Simulation summary

Task: estimate the PBE+D4 result for a sheet of γ-InSe in R3m (1 layer).
Answer: ionization potential (IP) 6.02 eV

Q: What does PBEsol+D3 give for t-BaSnF₄ (remark: doubtful: it includes the strain energy of another functional's geometry)?
A: The formation energy is -3.12 eV atom⁻¹.

Task: estimate the r²SCAN+D3(BJ) result for a sheet of monoclinic zirconium titanium selenide ZrTiSe₄ in P2/m (2 layers) (remark: doubtful).
Answer: electronic DOS in a window of about ±0.2 eV centered on the Fermi energy 0.106 states/eV per atom

Q: What does PBE+D3(BJ) give for a sheet of tetragonal iron sulfide FeS in P4/nmm (3 layers) (remark: doubtful)?
A: The workfunction is 4.83 eV.

Q: What does GGA-PBEsol give for trigonal cadmium mercury telluride CdHgTe₂ in P3m1?
A: The average volume per atom is 34.5 Å3/atom.

Task: estimate the TPSS result for a (0 1 0)-oriented monoclinic Ge₂STe surface in Cm (6.0 Å film) (remark: doubtful: it includes the strain energy of another functional's geometry).
Answer: γ_surf 0.31 J/m2

Q: What does LAK give for Pd (remark: doubtful)?
A: The electronic DOS in a window of about ±0.4 eV centered on the Fermi energy is 1.480 states/eV per atom.

Q: What does r²SCAN+SOC give for rhombohedral GeSb₂Te₄ in R3̄m?
A: The electronic DOS in a window of about ±0.4 eV centered on the Fermi energy is 0.432 states/eV per atom.

Task: estimate the GGA-PBEsol result for trigonal Ga₃Sc₂AlPN₅ in P3.
Answer: formation energy -1.05 eV atom⁻¹

Task: estimate the DFT-LDA result for a sheet of rhombohedral GeCr₂SiTe₆ in R3 (2 layers).
Answer: magnetic moment 0.60 μB per atom

Task: estimate the GGA-PBEsol result for Fe substituting for Ga in In2GaP2Sb in P3m1 (1 in 4) (remark: doubtful: the moment doesn't fit the electron count, so bands are partly filled on this k-mesh).
Answer: calculated energy separation between the highest filled and lowest empty states 0.000 eV

Task: estimate the DFT-LDA result for WMo3Te5Se3 in Pm.
Answer: hole conductivity effective mass (directional harmonic mean) 1.642 m_0

Task: estimate the r²SCAN+D3(BJ) result for a sheet of monoclinic In₄TeSeS₂ in Pm (2 layers).
Answer: energy of cleavage 0.25 J/m2

Task: estimate the GGA-PBEsol result for the (1 0 0) facet of tetragonal NiAgCu₂ intermetallic in I4̄m2 (5.5 Å film).
Answer: electronic DOS in a window of about ±0.2 eV centered on the Fermi energy 0.739 states/eV per atom

Q: What does PBE+D3(BJ) give for neutral Al on the Se site in a sheet of Al₂SeS (36-atom cell) (remark: doubtful)?
A: The workfunction is 4.66 eV.

Q: What does GGA-PBEsol give for a neutral N vacancy defect (site 3 of 4) in monoclinic aluminum indium nitride Al₅InN₆ in P2/m (24-atom cell)?
A: The average nearest-neighbor outward relaxation at the defect site is -0.013 Å and the maximum atomic displacement in the host lattice is 0.562 Å.

Q: What does HSE06 hybrid DFT give for 3C-SiC in F-43m?
A: The calculated E_gap is 2.25 eV.
In the lab, it shows a band gap of 2.4 eV (3C, zincblende, 298 K).

Q: What does PET-OMat-S (machine-learned potential) give for a (0 0 1)-oriented FeB-type TiSi surface (5.0 Å film)?
A: The γ_surf is 2.27 J/m2.

Q: What does GGA-PBE give for a neutral Te vacancy defect in tetragonal TeSe₂ in P4₃2₁2 (24-atom cell)?
A: The average nearest-neighbor outward relaxation at the defect site is -0.127 Å and the maximum atomic displacement in the host lattice is 0.880 Å.

Q: What does GGA-PBE give for rutile-type RuO₂?
A: The lattice parameter a is 4.526 Å, the c-axis lattice parameter is 3.120 Å, the theoretical density is 6.915 g/cc, the mean NN distance is 1.956 Å and the minimum interatomic distance is 1.956 Å.
Measurements on it find a = 4.497, c = 3.105 Å (rutile) and a density of 7.2 g/cm³ (rutile, directly measured density).

Task: estimate the SevenNet-l3i5+D3(BJ) (machine-learned potential) result for triclinic In₂PO₅ in P1̄.
Answer: average volume per atom 12.7 Å3/atom
Experiment gives In2PO5 (P-1) a volume of 12.28 Å³/atom (diffraction).

Task: estimate the RPBE+D3 result for rhombohedral InSbTe₃ in R3m (remark: doubtful).
Answer: electronic DOS in a window of about ±0.2 eV centered on the Fermi energy 0.153 states/eV per atom

Task: estimate the GGA-PBE result for trigonal Sc₆Ga₂BAl₃N₁₂ in P31m (remark: doubtful).
Answer: hole conductivity effective mass (directional harmonic mean) 4.599 m_0

Q: What does r2SCAN meta-GGA give for the (1 0 0) facet of orthorhombic Mg₂Hg intermetallic in Pnma (9.2 Å film)?
A: The electronic DOS in a window of about ±0.2 eV centered on the Fermi energy is 0.332 states/eV per atom.